Computed values

According to DFT (r2SCAN), LaIr$_2$Zn$_4$ [#139] has a volume of 16.3 Å³ per atom.

According to r2SCAN+U, CrVO4-type VPO$_4$ has a volume of 10.8 Å³ per atom. When VPO4 (Cmcm) is measured, the volume is 10.65 Å³/atom (diffraction).

At the vdW-DF3-opt2 level, 1T-WS$_2$ [#164] shows a volume of 17.8 Å³ per atom. As measured, WS2 (R3m) has a volume of 17.74 Å³/atom (diffraction).

At the DFT (r2SCAN) level, Na2MgCrF7 [Imma] shows a volume of 12.2 Å³ per atom.

According to r2SCAN+rVV10, Sn$_4$As$_3$ [#220] has a volume of 24.3 Å³ per atom. Measurements on Sn4As3 (R-3m) find a volume of 24.76 Å³/atom (diffraction).

According to DFT (r2SCAN), RbBSe3 [P21/c] has a volume of 27.7 Å³ per atom. Experiment gives it a volume of 26.77 Å³/atom (diffraction).

According to hybrid DFT (HSE06), K$_3$AuS$_2$ [#167] has a volume of 32.1 Å³ per atom.

At the r2SCAN+rVV10 level, In2SbP [P-4m2] shows a volume of 29.8 Å³ per atom.

According to DFT (r2SCAN), WSi [#129] has a volume of 14.0 Å³ per atom.

According to DFT (r2SCAN), Y$_2$Cu$_2$Tl [#65] has a volume of 21.6 Å³ per atom.

At the DFT (r2SCAN) level, Ca$_3$Al$_2$O$_6$ [#148] shows a volume of 13.6 Å³ per atom. Experiment gives Ca3Al2O6 (Pm-3m) a volume of 13.43 Å³/atom (diffraction).

According to r2SCAN+rVV10, La$_2$Ni$_2$Zn [#71] has a volume of 20.0 Å³ per atom.